Simulation summary

Ta4W5Mo (P4/mmm) | BEEF-vdW (remark: doubtful: it includes the strain energy of another functional's geometry) | ΔH_f -0.09 eV per atom
Hf2PbBaO6 (Imm2) | SevenNet-l3i5 (machine-learned potential) | ΔH_f -2.97 eV per atom
ordered Hf0.2Zr0.8Se2 (C2/m), two-dimensional structure, 1-layer | r²SCAN+D3(BJ) | ΔH_f -1.48 eV per atom
Ir2SrBaO6 (P3m1) | rVV10 | ΔH_f -1.78 eV per atom
GaAl3As3Sb (Cm) | MACE-MPA-0 (machine-learned potential) | ΔH_f -0.36 eV per atom
TaSr3N3 (Cmcm) | SG4 (remark: doubtful: it includes the strain energy of another functional's geometry) | ΔH_f -0.89 eV per atom
Ta5Pd (Cmmm) | SevenNet-l3i5 (machine-learned potential) | ΔH_f -0.08 eV per atom
PtNiCo3Fe3 (C2/m) | HSE06 (remark: doubtful: it relaxed to a cell whose proportions differ from the given one's by over 8%) | ΔH_f -0.30 eV per atom
ordered Sr0.8Ca0.2Te (I4/mmm) | LDA (remark: doubtful: it includes the strain energy of another functional's geometry) | ΔH_f -1.83 eV per atom
PtIrMg4Si2 (P-6m2) | PET-OMat-S (machine-learned potential) | ΔH_f -0.61 eV per atom
PdMoTi2 (Fm-3m) | HSE06 (remark: doubtful: it includes the strain energy of another functional's geometry) | ΔH_f -0.43 eV per atom
InPdPtLa (R3m) | r²SCAN+SOC | ΔH_f -0.92 eV per atom
Pt3ZnPbSb (Amm2) | BLYP (remark: doubtful: it includes the strain energy of another functional's geometry) | ΔH_f -0.32 eV per atom
Ca3Bi3As2PS3 (Cm) | PBEsol | ΔH_f -0.95 eV per atom
CoHfGe2 (P4/nmm) | HSE06 (remark: doubtful: it includes the strain energy of another functional's geometry) | ΔH_f -0.39 eV per atom
LuSbO4 (P4/nbm) | WC | ΔH_f -2.34 eV per atom
USSe (Pnma) | HSE06 (remark: doubtful: it includes the strain energy of another functional's geometry) | ΔH_f -1.86 eV per atom
Pd3PtP (C2/m) | r²SCAN+SOC (remark: doubtful: it includes the strain energy of another functional's geometry) | ΔH_f -0.40 eV per atom
Ni2ZrHf2Si3 (C2/m) | PBEsol | ΔH_f -0.96 eV per atom
Ru2La2NaCs3O12 (P-4m2) | PBEsol | ΔH_f -1.78 eV per atom
AgRu2Y4 (R-3m) | PBEsol | ΔH_f -0.28 eV per atom
Al2SiO5 (Pnnm) | SevenNet-0 (machine-learned potential) | ΔH_f -2.97 eV per atom [experimental value: formation enthalpy -2592 kJ/mol (298 K, NIST-JANAF thermochemical tables)]
Au2Pd2V (I4/mmm) | LDA (remark: doubtful: it includes the strain energy of another functional's geometry) | ΔH_f -0.14 eV per atom
eta-Ti3N2 (R-3m) | PBEsol | ΔH_f -1.65 eV per atom